First-principles data

optPBE-vdW run on Bi in Pnma, no. 62, at 6 GPa finished: V/N = 30.0 Å^3/atom [observed: Bi (R-3m) at ambient pressure: volume 35.39 Å³/atom (diffraction)]